Computed values

r2SCAN meta-GGA predicts that a Ti_{In} center in ordered In₀.₂Al₀.₈P₀.₄As₀.₆ (I4̄m2) (1-in-5 replacement) has an a of 3.989 angstrom, a c-axis lattice parameter of 28.63 angstrom, a mean dopant–neighbour distance over the 4 closest atoms of 2.506 angstrom and a relative change in volume per atom of -0.540 %.
r2SCAN meta-GGA predicts that Bi substituting for Cd (site 4 of 4) in Cd6SeTe5 (R3) (1 in 12) has an a of 8.038 angstrom, a c-axis lattice parameter of 22.65 angstrom, a mean dopant–neighbour distance over the 4 closest atoms of 3.069 angstrom and a relative change in volume per atom of 2.851 %.
r2SCAN meta-GGA predicts that a Rb_{Sr} center (5-fold site) in Sr₃Sn₂O₇ (Cmcm) (1-in-6 replacement) has an a of 20.62 angstrom, a b lattice parameter of 5.811 angstrom, a c-axis lattice parameter of 5.778 angstrom, a mean dopant–neighbour distance over the 5 closest atoms of 2.861 angstrom and a relative change in volume per atom of 1.598 %.
r2SCAN meta-GGA predicts that a Mo_{Ta} center (next to 12 Co and 4 Ta) in ordered Ta₀.₇₅Nb₀.₂₅Co₂ (P4̄m2) (1-in-6 replacement) has an a of 4.774 angstrom, a c-axis lattice parameter of 6.749 angstrom, a mean dopant–neighbour distance over the 16 closest atoms of 2.813 angstrom and a relative change in volume per atom of -0.396 %.
r2SCAN meta-GGA gives Zn substituting for Pt (next to 4 Pt and 8 Ti) in Ti5Pt3 (Cmmm) (1 in 12) an a of 7.932 angstrom, a b lattice parameter of 8.140 angstrom, a c-axis lattice parameter of 3.899 angstrom, a mean dopant–neighbour distance over the 12 closest atoms of 2.793 angstrom and a relative change in volume per atom of -0.214 %.
r2SCAN meta-GGA predicts that an In_{Cu} center in stannite-type Cu₂HgSiTe₄ (1-in-8 replacement) has an a of 6.314 angstrom, a c-axis lattice parameter of 11.68 angstrom, a mean dopant–neighbour distance over the 4 closest atoms of 2.876 angstrom and a relative change in volume per atom of 3.919 %.
r²SCAN+D3(BJ) predicts that TiSn₂S₂Se₄ (Cm) has an a of 13.73 angstrom, a b lattice parameter of 3.696 angstrom and a c-axis lattice parameter of 8.941 angstrom.
r2SCAN meta-GGA gives RuCo₂NiAl₄ (P4/mmm) an a of 5.741 angstrom and a c-axis lattice parameter of 2.905 angstrom.
r2SCAN meta-GGA gives an As_{Sb} center in Pd₆SiSb₂ (P31m) (1-in-12 replacement) an a of 6.911 angstrom, a c-axis lattice parameter of 3.553 angstrom, a mean dopant–neighbour distance over the 9 closest atoms of 2.712 angstrom and a relative change in volume per atom of -0.708 %.
r2SCAN meta-GGA predicts that a F_{O} center (next to 3 Bi) in MgBi₄O₈ (P1̄) (dopant: F, 6.25%) has an a of 6.291 angstrom, a b lattice parameter of 6.302 angstrom, a c-axis lattice parameter of 6.454 angstrom, a mean dopant–neighbour distance over the 3 closest atoms of 2.447 angstrom and a relative change in volume per atom of 0.666 %.
HSE06 hybrid DFT gives a Se_{Be} center in orthorhombic beryllium silicon nitride (dopant: Se, 12.5%) an a of 5.053 angstrom, a b lattice parameter of 5.863 angstrom, a c-axis lattice parameter of 4.744 angstrom, a mean dopant–neighbour distance over the 4 closest atoms of 2.161 angstrom and a relative change in volume per atom of 6.087 %.
HSE06 hybrid DFT gives CaF2 (Pnma) an a of 5.972 angstrom, a b lattice parameter of 3.609 angstrom, a c-axis lattice parameter of 7.025 angstrom, a density ρ of 3.425 g/cm3, a mean nearest-neighbour (NN) spacing of 2.323 angstrom and a mean separation ⟨d⟩ between fluorine and its 3 closest neighbors of 2.359 angstrom. In experiments on it, a = 6.018, b = 3.614, c = 7.023 Å (single crystal, single-crystal X-ray diffraction, on the paper's own axes). In experiments on CaF2 (fluorite, Fm-3m), the density is 3.2 g/cm³ (specific gravity).
GGA-PBEsol gives a Si_{Al} center (14-fold site) in NpFe₄Al₈ (I4/mmm) (dopant: Si, 6.25%) an a of 8.588 angstrom, a c-axis lattice parameter of 4.935 angstrom, a mean dopant–neighbour distance over the 14 closest atoms of 2.816 angstrom and a relative change in volume per atom of -0.835 %.
r2SCAN meta-GGA gives Nb₃Mo₅ (Im3̄m) an a of 6.407 angstrom.
r2SCAN meta-GGA gives Pb substituting for Pd in PdSe2 (Pa-3) (1 in 8) an a of 6.358 angstrom, a mean dopant–neighbour distance over the 6 closest atoms of 2.980 angstrom and a relative change in volume per atom of 5.943 %.
GGA-PBEsol gives Hf₂PdAg₃ (P4mm) an a of 3.474 angstrom and a c-axis lattice parameter of 8.730 angstrom.
r2SCAN meta-GGA gives Ba₂NiCu (R3m) an a of 4.346 angstrom and a c-axis lattice parameter of 25.30 angstrom.
GGA-PBEsol predicts that ordered GeS₀.₃₇₅Se₀.₅Te₀.₁₂₅ (Cm) has an a of 6.745 angstrom, a b lattice parameter of 3.894 angstrom and a c-axis lattice parameter of 26.22 angstrom.
r²SCAN+D3(BJ) predicts that an Al_{Ge} center (next to 6 Se) in ordered Sn₀.₅Ge₀.₅S₀.₂₅Se₁.₇₅ (P1) (1-in-4 replacement) has an a of 3.669 angstrom, a b lattice parameter of 6.373 angstrom, a c-axis lattice parameter of 12.90 angstrom, a mean dopant–neighbour distance over the 6 closest atoms of 2.574 angstrom and a relative change in volume per atom of -0.518 %.
r2SCAN meta-GGA gives Bi substituting for Ta in Ta2GaC MAX phase (P63/mmc) (1 in 16) an a of 3.133 angstrom, a c-axis lattice parameter of 13.74 angstrom, a mean dopant–neighbour distance over the 3 closest atoms of 2.673 angstrom and a relative change in volume per atom of 3.068 %.
GGA-PBEsol predicts that HgSb₂Se₂Cl₂ (C2/m) has an a of 14.09 angstrom, a b lattice parameter of 3.923 angstrom, a c-axis lattice parameter of 7.273 angstrom, a density ρ of 5.851 g/cm3, a mean nearest-neighbour (NN) spacing of 2.793 angstrom and a lattice parameter β (conventional cell) of 108.2 degrees.
r²SCAN+D3(BJ) gives 1T-TaS2 (P-3m1) an a of 3.363 angstrom and a c-axis lattice parameter of 5.925 angstrom. Measurements on it find a = 3.346, c = 5.859 Å (1T).
r2SCAN meta-GGA gives a Hf_{Ba} center (site 2 of 3) in γ-Ba₄Ta₂O₉ (P6₃/m) (1-in-8 replacement) an a of 5.993 angstrom, a c-axis lattice parameter of 15.54 angstrom, a mean dopant–neighbour distance over the 6 closest atoms of 2.097 angstrom and a relative change in volume per atom of -9.209 %.
r2SCAN meta-GGA gives Ni₃Ga₇ (Im3̄m) an a of 8.364 angstrom. Measurements on it find a = 8.428 Å (single crystal, single-crystal X-ray diffraction).
r2SCAN meta-GGA predicts that TiNi₆Zn (P4/mmm) has an a of 5.039 angstrom and a c-axis lattice parameter of 3.526 angstrom.
GGA-PBEsol gives rutile MgF2 (P42/mnm) (under -1% of biaxial strain in the (001) plane) an a of 4.579 angstrom and a c-axis lattice parameter of 3.075 angstrom. As measured, unstrained MgF2 (P42/mnm) has a = 4.621, c = 3.053 Å.
r2SCAN meta-GGA gives F substituting for N (4-fold site) in SrHf2N3 (C2/m) (1 in 15) an a of 5.673 angstrom, a b lattice parameter of 11.22 angstrom, a c-axis lattice parameter of 3.575 angstrom, a mean dopant–neighbour distance over the 4 closest atoms of 2.399 angstrom and a relative change in volume per atom of 0.709 %.
r2SCAN meta-GGA predicts that MgYAu₂ (P6₃/mmc) has an a of 4.636 angstrom and a c-axis lattice parameter of 9.041 angstrom.
GGA-PBEsol gives V substituting for Nb (14-fold site) in Ta3Nb4Fe (P4/mmm) (1 in 16) an a of 3.207 angstrom, a c-axis lattice parameter of 12.86 angstrom, a mean dopant–neighbour distance over the 14 closest atoms of 2.890 angstrom and a relative change in volume per atom of -0.836 %.
r²SCAN+D3(BJ) predicts that a Bi_{Re} center in Nb₂WReSe₈ (Pmm2) (1-in-4 replacement) has an a of 3.436 angstrom, a b lattice parameter of 12.80 angstrom, a c-axis lattice parameter of 5.926 angstrom, a mean dopant–neighbour distance over the 6 closest atoms of 2.838 angstrom and a relative change in volume per atom of 2.940 %.
r2SCAN meta-GGA gives Ba₂CuO₄ (I4/mmm) an a of 4.009 angstrom and a c-axis lattice parameter of 12.91 angstrom. In experiments on Ba2CuO4 (I4/mmm), a = 3.85, c = 14.6 Å (film).
GGA-PBEsol predicts that GdNi₂ (Fd3̄m) has an a of 7.077 angstrom. Experimentally, GdNi2 (Fd-3m) has a = 7.2 Å (C15 Laves (MgCu2 type)).